Simulation summary

Formula; Space group; Case; Method; Remark; Result; measured
Pd2S2SeTe; No. 1; -1% (001) biaxial strain; r2SCAN; -; "energy relative to the unstrained cell 1.988 meV/atom; mean in-plane stress, positive in tension -1.369 GPa"; -
C3H3BrN2O3; P21/m; -; r2SCAN+D3(BJ); -; mean electron mass 4.57 m_e; -
Mn4SiV3; No. 166; -1% strain applied along the [1-100] axis; PBEsol; -; "density of states within about 0.2 eV of the Fermi level 0.599 states/eV per atom; spin polarisation near the Fermi level -39.89 %; largest spin moment on one atom 0.514 μB; energy relative to the unstrained cell 1.182 meV/atom; uniaxial stress, positive in tension -3.373 GPa"; -
Cd4MnSe4Te; No. 82; -; PBEsol; doubtful: the gap is so narrow that the bands may be inverted; hole mass (harmonic mean over directions) 0.093 m_e; -
AuCuHfIn; No. 216; -; HSE06; -; volume 17.7 Å³/atom; -
Cd5S5SeSn; No. 6; -; PET-OMat-S (machine-learned potential); -; "shear modulus (Hill average) 28.98 GPa; Young's modulus (Hill average) 74.92 GPa; Poisson's ratio (Hill average) 0.293; longitudinal speed of sound in a polycrystal 4.131 km/s; transverse speed of sound in a polycrystal 2.236 km/s; elastic Debye temperature 265.3 K"; -
low-temperature monoclinic BaBiO3; No. 14; +3% (001) biaxial strain; r2SCAN; -; volume 17.3 Å³/atom; unstrained BaBiO3 (P21/c): volume = 16.36 Å³/atom (diffraction)
S7SeSn2Ta2; No. 156; P = 1 GPa; r2SCAN+rVV10; -; density of states within about 0.4 eV of the Fermi level 0.321 states/eV per atom; -